Calculated properties

- fluorite CdF2 [Fm-3m]: a learned potential, harmonic, on a structure that the potential relaxed and DFT didn't minimum optical mode frequency at Γ from a machine-learning force field (MLFF, imaginary modes negative) 226 cm^-1, ω$_{max}$(Γ) (MLIP, no LO-TO splitting) 324 cm^-1, phonon ω$_{min}$ over cell-doubling q (ML potential, < 0 if imaginary) 86 cm^-1, largest imaginary phonon frequency from a machine-learning potential (given as negative, 0 if none) 0 cm^-1, highest phonon wavenumber calculated with a machine-learning force field 426 cm^-1, ⟨ω$_{ph}$⟩ (ML potential) 231 cm^-1; vs experiment: highest zone-centre phonon = 315 cm⁻¹ (300 K, Raman scattering)
- tetragonal Cs$_3$Mn$_3$InAsF$_9$ [P-42$_1$m, no. 113]: HSE06 average altermagnetic spin splitting (HSE06) 0.143 eV
- tetragonal HgCdSi$_2$P$_4$ [I-4, no. 82]: HSE06 computed VBM–CBM gap 2.02 eV
- Y2TiSnO6 [R-3]: r²SCAN+rVV10 net magnetization 0.00 μB/atom
- monoclinic RuWO$_5$ [C2, no. 5]: r²SCAN+rVV10 atomic volume 11.2 Å3/atom
- CrTe [Fm-3m]: r2SCAN bulk modulus 65 GPa; vs experiment: CrTe (P63/mmc): bulk modulus = 45.2 GPa
- monoclinic SrTiO$_2$ [C2/m, no. 12]: r²SCAN+U net magnetization 0.02 μB/atom
- Cu2SnPS4F [C2]: r²SCAN+rVV10 computed smallest direct gap 0.85 eV